First-principles data

MoSi3C4 [Cm, monoclinic]
functional: MACE-MPA-0 (machine-learned potential)
Hill shear modulus: 93.96 GPa
VRH-averaged elastic modulus E: 239.5 GPa
Poisson's ratio (Voigt–Reuss–Hill average): 0.275
vL (polycrystal): 8.447 km s⁻¹
transverse acoustic velocity vT in polycrystalline form: 4.709 km s⁻¹
ΘD (elastic): 698.1 K

caesium hexachlorogermanate [Fm-3m, cubic]
functional: r2SCAN meta-GGA
formation enthalpy: -1.66 eV per atom
expt.: formation enthalpy -1451 kJ/mol (single crystal, 298 K)

Li3NbTe4 [P-43m, cubic]
functional: r2SCAN meta-GGA
electron effective mass: 1.35 m_e

TiRh2Al [P4/mmm, tetragonal]
functional: HSEsol
mean atomic volume: 13.7 A^3/atom

NaClF6 [R-3, rhombohedral]
functional: DFT (PBEsol)
single-crystal elastic constant C44: 9.54 GPa

V2Pb [I4/mmm, tetragonal]
functional: HSE06 hybrid DFT
ΘD (elastic): 311.4 K

CaZr2Pt2 [I4/mmm, tetragonal]
functional: WC
N(E) within ~0.2 eV of EF: 0.523 states/eV per atom

MgPb2SnTe4 [C2/m, monoclinic], at 3 GPa
functional: r2SCAN meta-GGA
remark: without LO-TO splitting
highest optical phonon frequency at Γ: 193 cm^-1

InAl3As3Bi [P3m1]
functional: PET-OMat-S (machine-learned potential)
Hill shear modulus: 28.37 GPa
VRH-averaged elastic modulus E: 72.15 GPa
single-crystal elastic constant C11: 91.08 GPa
single-crystal elastic constant C12: 36.42 GPa
single-crystal elastic constant C13: 26.69 GPa
single-crystal elastic constant C33: 111.9 GPa

BaAlSb2O8 [P-3m1]
functional: r2SCAN meta-GGA
formation enthalpy: -1.82 eV per atom

YRuAl2 [Cmcm, orthorhombic], on the lattice of YCoAl2
functional: HSE12s
calculated electronic band gap: 0.00 eV

Sb2Ga2S5Se [C2, monoclinic]
functional: SevenNet-l3i5 (machine-learned potential)
formation enthalpy: -0.38 eV per atom

Ba2Se5S [C2, monoclinic]
functional: r2SCAN+D3(BJ)
calculated electronic band gap: 0.78 eV

K6O2S [P-31m], at 6 GPa
functional: SCAN
calculated Eg (direct): 2.202 eV

BePbZnCdS4 [I-4, tetragonal]
functional: WC
formation enthalpy: -0.67 eV per atom

Cr3Si [Pm-3n], -3% biaxial strain in the (111) plane
functional: DFT (PBEsol)
mean atomic volume: 10.7 A^3/atom
expt.: unstrained Cr3Si (Pm-3n): volume 11.81 Å³/atom (diffraction)

B1 cadmium(II) selenide, +2.4% biaxial strain in the (110) plane
functional: MS2
mean atomic volume: 23.3 A^3/atom
expt.: unstrained CdSe (P63mc): volume 28.05 Å³/atom (diffraction)

GeSi2 [I4_1/amd, tetragonal], +2.4% biaxial strain in the (001) plane
functional: r2SCAN meta-GGA
energy relative to the unstrained structure: 12.18 meV per atom
average in-plane normal stress (+ tensile, − compressive): 3.866 GPa

Ga4PAs2Sb [P-42m, tetragonal]
functional: DFT (PBEsol)
remark: doubtful: the gap is so narrow that the bands may be crossed or inverted
calculated Eg (direct): 0.109 eV

CdAu5Ag2 [Immm, orthorhombic]
functional: r2SCAN meta-GGA
formation enthalpy: -0.11 eV per atom

BaMg2O3 [Immm]
functional: WC
formation enthalpy: -2.78 eV per atom

Zn4SSe2Te [C2/m, monoclinic]
functional: DFT (PBEsol)
remark: without LO-TO splitting
highest optical phonon frequency at Γ: 212 cm^-1

Ti3Fe2Zn [P4/mmm, tetragonal]
functional: DFT-LDA
formation enthalpy: -0.44 eV per atom

Sn3GeO8 [Immm, orthorhombic]
functional: PET-OMat-S (machine-learned potential)
lattice thermal conductivity at 300 K, averaged over x, y and z: 19.86 W/(m K)
direction-averaged lattice contribution to the thermal conductivity at 300 K with every element isotopically pure: 20.55 W/(m K)